Calculated properties

monoclinic Ba3SrCa4Sn4 (Pm) by hybrid DFT (HSE06) => atomic volume 37.6 A^3/atom
monoclinic Ti2Sn2SSe7 (Cm) by rVV10 => atomic volume 24.7 A^3/atom
monoclinic Ba2CoB2O6 (C2/m) by DFT (PBEsol) (remark: not the ground state) => atomic volume 12.2 A^3/atom
tetragonal Ta4NbW (P4/mmm) by MACE-MPA-0 (machine-learned potential) => atomic volume 17.9 A^3/atom
orthorhombic LaAuCuPt (Cmc21) by PET-MAD-S 1.6 (machine-learned potential) => atomic volume 20.1 A^3/atom
triclinic HgZnCdSSe2 (P1) by DFT (r2SCAN) => atomic volume 25.7 A^3/atom
AuAsO4 (I-4) by rSCAN => atomic volume 13.5 A^3/atom
HfGa3 (Fmmm) by DFT (r2SCAN) => atomic volume 16.7 A^3/atom; vs experimental value: HfGa3 (I4/mmm): volume = 17.01 Å³/atom (diffraction)
tetragonal Ga4NPAs2 (I-42m) by DFT (PBEsol) => atomic volume 18.7 A^3/atom
orthorhombic TaNi2Cu (Pmmn) by DFT (PBEsol) => atomic volume 12.2 A^3/atom
orthorhombic Ru3Ir (Pmmn) by MACE-MPA-0 (machine-learned potential) => atomic volume 14.0 A^3/atom
monoclinic NbTi2SiC4 (Pm) by DFT (r2SCAN) (remark: doubtful: a reported test of magnetic order or of stability may not show what is said of it) => atomic volume 11.7 A^3/atom
tetragonal BaMg2AuZn (I4mm) by DFT (r2SCAN) => atomic volume 25.5 A^3/atom
orthorhombic In4AlP3Sb2 (Imm2) by hybrid DFT (HSE06) => atomic volume 27.9 A^3/atom
orthorhombic Hf3Rh2PdGaAl2 (Amm2) by PET-MAD-S 1.6 (machine-learned potential) => atomic volume 16.8 A^3/atom
monoclinic NiIn2Te4 (C2) by DFT (PBEsol) => atomic volume 30.2 A^3/atom